Calculated properties

Li6Sb2SeS5 (space group P1) | DFT-PBE | energy of formation -0.9 eV per atom
CdSiN2(11-20) (space group R3m), 7.8 Å thick layer | DFT-PBEsol | ionization potential 5.2 eV
Y3ScO6 (space group R3) | SevenNet-l3i5+D3(BJ) (machine-learned potential) | volume 14 Å³ per atom
Pd2Si (space group Pnma), substitutional Au on the Pd site (Au_Pd) (4-fold site), on 1 of 16 sublattice sites | SevenNet-l3i5 (machine-learned potential) | substitution energy 1.3 eV
H4Pb2CuO4BrCl (space group P4mm) | DFT-PBEsol | volume 15 Å³ per atom
Pt3SSe5, two-dimensional (2D) nanosheet | DFT-r2SCAN (remark: doubtful) | electron affinity 4.2 eV
TiNbSi4(010) (space group Amm2), 5.3 Å thick layer | DFT-PBEsol | density of states within about 0.2 eV of the Fermi level 0.637 states/eV per atom
Pt4GeSi3 (space group Pm), Sb substituting for Si (site 2 of 3), 1 in 12 | DFT-r2SCAN | density of states within about 0.4 eV of the Fermi level 0.255 states/eV per atom
WTiV2O8 (space group Pm) | DFT (LDA) | net moment 0.3 μB per atom
SnGeS2Se2 (space group Cm) | PBE+D3(BJ) | mean spacing of the layers 5.883 Å
fluorite-type NiSi2(111), 15.6 Å thick layer | DFT-PBEsol | mean distance to the nearest neighbour 2.320 Å | distance between the film's outermost nuclei 13.81 Å | shortest distance between two atoms 2.299 Å
ordered Sc0.5Al0.5N, (11-20)-oriented slab, t_film ≈ 9 Å, surface ∥ parent {110}_cubic, outermost Al → Ga | DFT-r2SCAN | electron affinity 2.8 eV
TiS2 (space group P63/mmc), sheet, 1 layer | PBE+D3(BJ) | ionization potential 6.8 eV
ordered SnS0.5Se0.5 (space group P2_1/m), two-dimensional (2D) nanosheet, 2-layer-thick film | HSE06@PBE | electron affinity 3.4 eV
Cu2As (space group P4/nmm) | DFT-r2SCAN | volume 14 Å³ per atom [experiment: volume 14.21 Å³/atom (diffraction)]
Cd5ZnSeTe5 (space group P3m1), As substituting for Te (site 4 of 5), 1 in 15 | DFT-r2SCAN | substitution energy 1.5 eV
Li2FeCoO4 (space group C2/m), (010) surface, 4.2 Å film | MACE-MPA-0 (machine-learned potential) | surface energy 1.4 J/m²
Ru(001) (space group Fm-3m), 13.1 Å thick layer | DFT (LDA) | surface energy 3.6 J/m²
ordered PdTe0.25Se1.75 (space group P3m1) | DFT-PBE (remark: doubtful: it includes the strain energy of another functional's geometry) | energy of formation -0.2 eV per atom
LaYNb2O8 (space group C2), neutral O vacancy (V_O) (site 3 of 4), 24-atom supercell | DFT-r2SCAN | calculated widest gap near the Fermi level 2.879 eV | calculated gap between filled and empty levels 1.100 eV
NaLi3Cr2O8 (space group C2/m) | PET-OMAD-S (machine-learned potential) | bulk modulus 49 GPa
Hf2ZrC3(10-10) (space group P-3m1), 11.4 Å thick layer | DFT-PBE | mean distance to the nearest neighbour 2.223 Å | distance between the film's outermost nuclei 10.08 Å | shortest distance between two atoms 2.129 Å
NbSiC2(11-20) (space group R3m), 4.8 Å thick layer | SevenNet-l3i5 (machine-learned potential) | surface energy 1.8 J/m²
IrCuAl2 (space group P4/mmm) | DFT-PBE (remark: doubtful: it includes the strain energy of another functional's geometry) | energy of formation -0.6 eV per atom